Compound	Space group	System	Theory	Remark	Calculated bandgap energy [eV]	expt.
HfZrTiN3	P3m1, no. 156	-2% [0001] uniaxial strain	PBEsol	-	0.0	-
InGaAlSb3	Pmm2	-	SCAN	-	0.3	-
Mg2SO	P4/mmm, no. 123	-	BLYP	-	3.0	-
hexagonal boron nitride	-	initial structure: P63/mmc	GW (G0W0 from LDA)	-	5.0	band gap 5.9 eV (hexagonal)
Sr2TiSnO6	I4/m	+1.6% uniaxial strain along [001]	HSE06	doubtful: the step to a band edge, which was taken from another method's bands, may not hold here	4.6	-
fluorite-type Al2Cu	Fm-3m	-3% biaxial strain in the (001) plane	PBEsol	-	0.0	unstrained Al2Cu (Al2Cu type, I4/mcm): band gap 0 eV (a metal, no gap)
Cd3TeS2	Cmc2_1, no. 36	+3.6% [100] uniaxial strain, lateral dimensions fixed	HSE06@PBE	-	1.6	-
Au2O2Se	I4/mmm, no. 139	-	PBE	-	0.0	-
GeSi2C3	P6_3mc, no. 186	-	GLLB-SC	-	3.2	-
MgCd2HgTe4	Pm	+2.25% shear strain between [010] and [100]	HSE06@PBE	-	1.4	-
cubic Ba2BiTaO6	-	biaxial ε_∥ = +1%, (110) plane	GLLB-SC	-	4.4	Ba2BiTaO6 (R-3): band gap 3.2 eV (film, 40 nm, optical absorption)
LaNi2ZnSi	I4mm, no. 107	-	PBE	-	0.0	-
WMoSe4	-	atomically thin sheet	HSE06	doubtful: the k-points may have missed a band edge, or a crossing of bands	0.3	-
ZrPtS4	P2/m	-0.75% biaxial strain in the (100) plane	HSE06@PBE	-	1.3	-
KCo2Zn9	P6/mmm, no. 191	9 GPa	LDA (VWN)	-	0.0	-
Na4Fe3ZnAs4	Pmm2	-0.5% uniaxial strain along [100]	PBE	-	0.0	-
zincblende aluminum antimonide	-	-0.8% [110] uniaxial strain	GW (G0W0 from PBE)	-	1.6	unstrained AlSb (sphalerite, F-43m): band gap 1.58 eV (300 K, indirect)
PtS2	P-3m1	+3% uniaxial strain along [1-100]	PBEsol	-	0.0	unstrained PtS2 (P-3m1): band gap 0.95 eV
InGaAlP3	P3m1, no. 156	+3% biaxial strain in (0001), no Poisson relaxation	HSEsol	-	1.6	-
LiCaIn2	F-43m, no. 216	-	r2SCAN	-	0.0	-
Ag2H2OS	Pm, no. 6	constrained to the Na2H2OS lattice	PBE	-	0.0	-
GeGa2Se2Te2	I-4m2, no. 119	-	PBEsol	-	0.0	-
Fe3Ni3C2	C2	-4.5% uniaxial strain along [001], other dimensions held	PBE	-	0.0	-
Mn2SeTe	P2/m, no. 10	-3% [001] uniaxial strain	rSCAN	-	0.8	Mn2SeTe (alloy, P63mc): band gap 2.7 eV (film, UV-visible optical transmission)
LiInPCl	R3m, no. 160	8 GPa	HSE06	-	1.1	-
sphalerite zinc selenide	-	biaxial ε_∥ = +1%, (001) plane	GW (G0W0 from PBEsol)	-	2.0	unstrained ZnSe (cubic, F-43m): band gap 2.8 eV
MgZnO2	Pmc2_1, no. 26	-	HSE06	-	3.9	Mg0.5Zn0.5O (alloy): band gap 4.5 eV (film, metastable solid solution)
Sc3AlN4	R-3m, no. 166	+1% [11-20] uniaxial strain	PBEsol	doubtful: the gap is so narrow that the bands may be crossed or inverted	0.1	-
SnGe4SeTe4	Cm, no. 8	-	r2SCAN0	doubtful: the step to a band edge, which was taken from another method's bands, may not hold here	1.0	-
LaCuPCl	R3m, no. 160	-	PBEsol0	-	3.5	-
Pb2GaNbO6	P4/mmm, no. 123	-	PBEsol	-	1.3	-
3R-WS2	R3m	-	rSCAN	-	1.0	optical gap 2.07 eV (3R)